Computed values

Pd₂La₂O₇ [#227]; DFT-HSE06; computed least direct gap 2.53 eV
ZnSiTeO6 [P42nm]; DFT-HSE06; computed least direct gap 3.20 eV
V₂CuAg₅O₈ [#1]; DFT-HSE06; computed least direct gap 2.27 eV; computed band gap with spin-orbit coupling 1.88 eV
chrysoberyl (Al₂BeO₄); DFT-HSE06; computed least direct gap 8.34 eV; vs lab value: band gap 9.0 eV (chrysoberyl, single crystal)
GaSeBr [#156]; DFT-HSE06; computed least direct gap 2.60 eV
HgCu₂TeI₂ [#36]; DFT-HSE06; computed least direct gap 2.01 eV
Be6BCl3F12 [R-3m]; DFT-HSE06; computed least direct gap 6.22 eV
V₂Zn₃O₈ [#14]; DFT-HSE06; computed least direct gap 4.78 eV; vs lab value: V2Zn3O8 (Cmce): band gap 2.96 eV (powder, UV-vis absorption edge with integrating sphere)
Be₂BaAs₂ [#164]; DFT-HSE06; computed least direct gap 1.03 eV; computed band gap with spin-orbit coupling 0.47 eV
Ta₂O₅ [#65]; r2SCAN+rVV10; computed least direct gap 3.43 eV; vs lab value: Ta2O5 (Amm2): band gap 4.0 eV (powder, diffuse reflectance)
K6Si2H5S4F [P21]; HSEsol; computed least direct gap 4.35 eV; density 1.87 g/cm³; energy above competing phases 44 meV/atom
Rb2Sn2O3 [R-3m]; DFT-HSE06; computed least direct gap 1.75 eV; computed band gap with spin-orbit coupling 1.66 eV
Li2Ca2SiTe [Pmc21]; DFT-HSE06; computed least direct gap 0.55 eV
NaBaZrSbO6 [R3]; DFT-HSE06; computed least direct gap 5.17 eV
Rb2CuScF6 [Fm-3m], no spin; r2SCAN+U; computed least direct gap 2.11 eV
pyrochlore Lu₂Ge₂O₇ [#227]; DFT-HSE06; computed least direct gap 5.49 eV; computed band gap with spin-orbit coupling 5.29 eV